DFT results

MACE-MPA-0 (machine-learned potential) predicts that Al$_2$Ni$_2$RhCu (No. 38) has a bulk modulus B$_0$ of 156 GPa.

SevenNet-0 (machine-learned potential) gives IrLiF$_6$ (No. 166) (remark: without LO-TO splitting) a highest Γ-point phonon frequency of 639 1/cm.

r2SCAN gives Sc$_2$In$_3$N$_5$ (No. 12) an effective mass of electrons of 0.20 m_e.

r2SCAN predicts that ZnRhSi2 (P4/nmm) has a lattice constant a of 3.560 Å, a unit-cell parameter c of 9.162 Å, a density of 6.420 g/cm3, an average nearest-neighbour interatomic distance of 2.445 Å, a shortest bond length from Rh to its first coordination sphere of 2.387 Å and a maximum first-shell bond length around rhodium of 2.700 Å.

PBEsol predicts that NaF$_5$ (No. 141) has a ΔE$_f$ of -0.85 eV atom⁻¹.

SevenNet-l3i5 (machine-learned potential) gives AlIn$_4$P$_4$Sb (No. 44) a Debye temperature Θ$_D$ from the average sound velocity of 283.2 K.

r²SCAN+D3(BJ) predicts that ScNbF8 (Amm2) has a threshold energy for strong absorption (10 per micrometer) of 5.513 eV, a reflectivity R(λ = 589 nm) of 7.053 %, an optical constant n at 589 nm of 1.723, an absorption index k at 589 nm of 0.000, an optical constant n at 193 nm of 2.256 and an absorption index k at 193 nm of 0.293.

r2SCAN gives La$_2$SbS (No. 74) a ΔE$_f$ of -1.93 eV atom⁻¹.

PBEsol gives Ca2Mg2SiGe (Cm) a ΔE$_f$ of -0.53 eV atom⁻¹.

r2SCAN gives Sr2CrTaO6 (P4/mcc) (remark: not the ground state; doubtful) a hole effective mass (harmonic mean over directions) of 1.972 m_e.

PBEsol predicts that Al$_4$Pd$_2$CaSrSi$_2$ (No. 5) ((100) plane strained biaxially by +2.4%) has an atomic volume of 19.2 Å3/atom.

r²SCAN+D3(BJ) predicts that C$_{26}$H$_{16}$O$_2$ (No. 14) (1.5 GPa) has an effective mass of electrons of 1.16 m_e.

HISS+SOC predicts that TaSc$_2$C$_2$ (No. 15) has an atomic volume of 14.4 Å3/atom.

OFR2 gives CuSi (No. 71) an electronic density of states near the Fermi level (within about 0.2 eV) of 0.256 states/eV per atom and an average Fermi velocity of 8.253 10⁵ m/s.

PBEsol predicts that CrRb$_3$S$_4$ (No. 217) (with the lattice vectors of Rb$_3$CrSe$_4$) has a total magnetic moment per atom of 0.12 Bohr magnetons per atom.

RPA@r²SCAN gives PtMoNb$_2$ (No. 123) a ΔE$_f$ of -0.33 eV atom⁻¹.

SCAN+rVV10 gives BiTi$_2$As (No. 166) (with the lattice vectors of Zr$_2$BiAs) an electronic density of states near the Fermi level (within about 0.2 eV) of 0.735 states/eV per atom and an average Fermi velocity of 2.482 10⁵ m/s.

LDA predicts that Ru$_2$SrO$_6$ (No. 162) ((11$\bar{2}$0) plane strained biaxially by +0.75%) has a calculated E$_{gap}$ of 0.00 eV. Measurements on unstrained Ru2SrO6 (P-31m) find a band gap of 0.4 eV (single crystal, 10 K, Ru L3 RIXS).

PBEsol predicts that HfZr2TiO8 (I4/mmm) has a median optical transition energy of 7.155 eV.

GW (G0W0 from HSE06) gives Cu$_2$SrSiS$_4$ (No. 121) a calculated E$_{gap}$ of 2.73 eV. Experiment gives Cu2SrSiS4 (trigonal) a band gap of 3.4 eV.

r2SCAN gives Pt2AgNiSi4 (Pm) (-1.5% biaxial strain in the (001) plane) an atomic volume of 14.6 Å3/atom.

r2SCAN predicts that Zr$_3$Se (No. 63) (with the lattice vectors of Ti$_3$Se) has an average nearest-neighbour interatomic distance of 2.589 Å and a d$_{avg}$ (Zr site to first-shell neighbours) of 2.845 Å.

r2SCAN gives WN (No. 62) a density of 16.16 g/cm3, an average nearest-neighbour interatomic distance of 2.177 Å, a lattice constant a of 5.708 Å, a length of lattice vector b of 2.852 Å, a unit-cell parameter c of 4.996 Å and a ⟨d⟩ from the N site to its 8 NNs of 2.357 Å. Experimentally, WN (phase not stated) has a density of 15940 kg/m³.

r2SCAN gives Co$_2$VTa$_3$ (No. 42) (+0.5% [001] uniaxial strain) a maximum first-shell bond length around cobalt of 2.577 Å and an avg. transverse strain ε$_T$ of -0.197 %.